First-principles data

Experimentally, K2PdCl4 (P4/mmm) has an optical gap of 1.83 eV (single crystal, 8 K, optical absorption). GW (G₀W₀@HSE06) gives potassium tetrachloropalladate(II) [P4/mmm] a calculated bandgap energy of 4.70 eV.
In the lab, BaF2 (Fm-3m) shows a band gap of 10.6 eV (probably a direct gap, at 298 K, by two-photon absorption). DD-r²SCANH with spin-orbit coupling predicts that BaF2 [P63/mmc] has a calculated bandgap energy of 10.64 eV.
HSE predicts that PdS2Cl6 [C2/m] has a calculated bandgap energy of 2.40 eV.
r²SCAN gives MnFeS2 [P-4m2] a calculated bandgap energy of 0.37 eV.
HSE gives yttrium(III) telluride [Fddd] a calculated bandgap energy of 1.18 eV.
r²SCAN gives the iron selenide Fe5Se6 [C222] a calculated bandgap energy of 0.41 eV.
r²SCAN predicts that the sodium iridium hydride Na2IrH7 [Imm2] has a calculated bandgap energy of 4.67 eV.
DD-RSH-CAM with spin-orbit coupling gives CdSbS2Cl [Pnma] a calculated bandgap energy of 2.61 eV.
DD-RSH-CAM with spin-orbit coupling gives BaAlBO4 [Pna21] a calculated bandgap energy of 8.12 eV.
Experimentally, MgWO4 (wolframite, monoclinic, P2/c) has a band gap of 4.06 eV. HSE predicts that magnesium tungstate [F-43m] has a calculated bandgap energy of 6.64 eV.
HSE predicts that the silver fluoride Ag3F2 [R-3] has a calculated bandgap energy of 2.18 eV.
HSE predicts that Cs2Ag2SnTe4 [Ibam] has a calculated bandgap energy of 1.56 eV.